Computed values

crystal, symmetry, system, measured, theory, remark, result
FeIrZn₆, "Pmm2, No. 25", -, -, PBEsol, not the ground state, volume 13 Å^3/atom
C₂CsPdRb, "P3m1, No. 156", -, -, LDA, -, effective mass of electrons 0.48 m₀
C₆H₁₄N₄O₄S₂, "P-1, No. 2", -, "volume 10.37 Å³/atom (100 K, diffraction)", SevenNet-l3i5+D3(BJ) (machine-learned potential), doubtful: it relaxed to a cell whose proportions differ from the given one's by over 8%, volume 10 Å^3/atom
CGaTa₂, "R-3m, No. 166", -, -, PBEsol, -, c13 136.4 GPa; c33 305.1 GPa; c44 41.69 GPa; Hill-averaged Poisson ratio 0.337; polycrystalline longitudinal sound velocity 4.755 km s⁻¹; transverse acoustic velocity v_T in polycrystalline form 2.356 km s⁻¹
MnCo3Te2Se2, Cmm2, -, -, SevenNet-l3i5 (machine-learned potential), -, formation energy -0.2 eV per atom
AlBaInPo₄, "P422, No. 89", -, -, LDA, doubtful: it includes the strain energy of another functional's geometry, energy difference ΔE with respect to the I222 ordered configuration 2.642 meV/atom
GaAs3Sb4Se4Te8, Pm, on the lattice of In3GaSb4Se4Te8, -, HSE06+D3(BJ), -, calculated energy gap 0.2 eV
Cr₅Ge₂Ti, "P-4m2, No. 115", at 12 GPa, -, LAK, -, density of electronic states g(E) within roughly 0.2 eV on either side of the Fermi level 0.605 states/eV per atom
Heusler AlRu₂Ti, -, -, -, MACE-MPA-0 (machine-learned potential), -, G_Hill 104.5 GPa; VRH Young's modulus 266.9 GPa; c11 392.7 GPa; c12 102.0 GPa; c44 83.64 GPa; Hill-averaged Poisson ratio 0.276
Cu₂SSe₃SiZn, "Cc, No. 9", -, -, HSE06, -, ρ 4.922 g/cm³; avg. NN distance r_NN 2.273 Å; unit-cell edge length a 10.79 Å; unit-cell parameter b 7.837 Å; lattice constant c 7.810 Å; interaxial angle β in the conventional cell 90.51 degrees
C₂H₆N₁₀O₂, "P-1, No. 2", -, -, evGW0@r2SCAN, -, calculated energy gap 6.3 eV
NiWSb2, P63/mmc, -, -, MACE-MPA-0 (machine-learned potential), -, formation energy 0.3 eV per atom
BiP₃Sc₄, "Pm-3m, No. 221", on the lattice of Y4P3Bi, -, MACE-MPA-0 (machine-learned potential), -, B_0 32 GPa
ruthenium tetraoxide, "C2/c, No. 15", at 1.5 GPa, -, r2SCAN+D3(BJ), -, onset energy of strong light absorption (abs. coeff. 10/μm) 2.726 eV; optical reflectance for 589 nm light 25.02 %; refractive index n (λ = 589 nm) 3.002; imaginary part of the refractive index at 589 nm 0.000; refractive index n (λ = 193 nm) 1.756; imaginary part of the refractive index at 193 nm 1.455
Nb5C4N, R-3m, at 10 GPa, -, r²SCAN, -, unit-cell edge length a 3.128 Å; lattice constant c 38.36 Å; ρ 8.073 g/cm³; avg. NN distance r_NN 2.200 Å; smallest first-neighbour distance of carbon 2.177 Å; largest C–ligand distance in the first coordination shell 2.228 Å
Hg3GeO4, P1, -, -, r²SCAN, -, unit-cell edge length a 5.294 Å; unit-cell parameter b 5.517 Å; lattice constant c 5.726 Å; ρ 8.444 g/cm³; avg. NN distance r_NN 1.892 Å